Simulation summary

## hcp Rb [P63/mmc]
PBE results
remark: without LO-TO splitting
highest zone-center phonon frequency: 46 cm⁻¹

## ordered HgS0.5Te0.5 [R3m, No. 160], on the lattice of Cd2STe
PBEsol results
remark: without LO-TO splitting
highest zone-center phonon frequency: 247 cm⁻¹

## ordered Ga0.5Al0.5Sb [P-4m2, No. 115], +3% uniaxial strain along [110], other dimensions held
LDA results
remark: without LO-TO splitting
highest zone-center phonon frequency: 322 cm⁻¹

## NbSiC2 [P63mc]
PET-OMat-S (machine-learned potential) results
remark: without LO-TO splitting
highest zone-center phonon frequency: 708 cm⁻¹

## HfGeSi2O8 [I-4m2, No. 119]
MACE-MPA-0 (machine-learned potential) results
remark: without LO-TO splitting
highest zone-center phonon frequency: 1053 cm⁻¹

## Sb2TaNbS8, freestanding sheet, -0.5% biaxial strain in its plane
PBE results
remark: without LO-TO splitting
highest zone-center phonon frequency: 337 cm⁻¹

## ScAlN2 [R-3m]
PBE results
remark: without LO-TO splitting
highest zone-center phonon frequency: 668 cm⁻¹

## hafnium zirconium vanadium oxide (HfZr2VO8) [Pmm2, No. 25]
MACE-MPA-0 (machine-learned potential) results
remark: without LO-TO splitting
highest zone-center phonon frequency: 656 cm⁻¹

## Ga5AlP4As2 [Cm]
PET-OMat-S+D3(BJ) (machine-learned potential) results
remark: without LO-TO splitting
highest zone-center phonon frequency: 425 cm⁻¹

## rutile SnO2, +1.6% uniaxial strain along [001], other dimensions held
PBEsol results
remark: without LO-TO splitting
highest zone-center phonon frequency: 719 cm⁻¹
measured: unstrained SnO2 (rutile, P42/mnm): highest zone-centre phonon 779.2 cm⁻¹ (powder, Raman)

## β-SiC, +3% uniaxial strain along [110]
Vashishta (force field) results
remark: without LO-TO splitting
highest zone-center phonon frequency: 885 cm⁻¹
measured: unstrained SiC (3C (zinc blende), F-43m): highest zone-centre phonon 797.5 cm⁻¹ (292 K, FTIR reflectance)

## FeAuNi2 [R-3m]
EAM (force field) results
remark: without LO-TO splitting
highest zone-center phonon frequency: 268 cm⁻¹